Simulation summary

Formula; Space group; Case; Functional; Remark; Result; experimental value
hexagonal antiperovskite Ba3NSb; P63/mmc; (11-20) surface, 15.2 Å film; GGA-PBE; -; surface energy γ 0.44 J/m²; -
anatase (TiO2); -; (110) surface plane, thickness t = 9.3 Å; GGA-PBEsol; -; surface energy γ 1.28 J/m²; TiO2 (anatase, I41/amd): mean surface energy 0.74 J/m² (anhydrous surface)
B11 TiAg; P4/nmm; -; GGA-PBEsol; -; ΔE_f -0.08 eV atom⁻¹; formation enthalpy -3.199 kJ/mol, or -0.01658 eV/atom (powder, direct synthesis calorimetry)
K4ZnP2; R-3m; neutral Zn-on-P antisite, 28-atom cell, from the pure elements; r²SCAN; -; formation energy E_f 3.20 eV; -
Zr2Pt2Si3Ge; Pmm2, no. 25; -; DFT-LDA; -; "theoretical density 9.372 g/cc; average nearest-neighbor distance 2.562 Å; a-axis length 3.663 Å; b-axis lattice constant 7.358 Å; lattice constant c 4.795 Å; average distance from Si to its 8 nearest neighbors 2.646 Å"; -
SnSi2Ge3; P3m1; Al substituting for Si (site 2 of 2), 1 in 8; GGA-PBEsol; -; mean density of states in a window of roughly ±0.4 eV centred on E_F 0.117 states/eV per atom; -
ordered PbS0.8Se0.2 (100) surface; Immm, no. 71; thickness t = 4.3 Å; GGA-PBE; -; ionization potential 4.76 eV; -
AlGaP2; P-4m2; S substituting for P, 1 in 16; GGA-PBE; -; "a-axis length 3.884 Å; lattice constant c 5.526 Å; average distance from the impurity site to the 4 nearest atoms 2.468 Å; relative variation of the volume per atom -0.152 %"; -
InAlO3; R32, no. 155; -; GGA-PBEsol; -; "a-axis length 5.189 Å; lattice constant c 13.61 Å; theoretical density 5.961 g/cc; average nearest-neighbor distance 1.973 Å; average distance from O to its 2 nearest neighbors 1.954 Å"; -
Mn2AlAs; P21; (100) surface, 14.1 Å film; r²SCAN; doubtful: it includes the strain energy of another functional's geometry; surface energy γ 1.09 J/m²; -
InGaSe2; Cm; sheet, 1 layer; PBEsol+D3; -; cleavage energy 0.58 J/m²; -
δ′-NbN (10-10) surface; P63/mmc, no. 194; thickness t = 7.7 Å; GGA-PBEsol; -; surface energy γ 2.52 J/m²; -
ZrHf5C3N3; Cm, no. 8; -; SCAN; -; "mean density of states in a window of roughly ±0.4 eV centred on E_F 0.228 states/eV per atom; mixing enthalpy with respect to C2/m ZrHf5N6 and C2/m ZrHf5C6 -66.51 meV per atom"; -
ordered Al0.5Ga0.5N (100) surface; Pca21, no. 29; thickness t = 11.0 Å; HSE06@PBE; -; theoretical band gap 3.30 eV; -
Ni3Fe; -; (111) film, about 10 Å thick; GGA-PBEsol; -; workfunction 5.17 eV; -
K2AgSb; Cmcm, no. 63; -; SevenNet-l3i5 (machine-learned potential); -; ΔE_f -0.43 eV atom⁻¹; -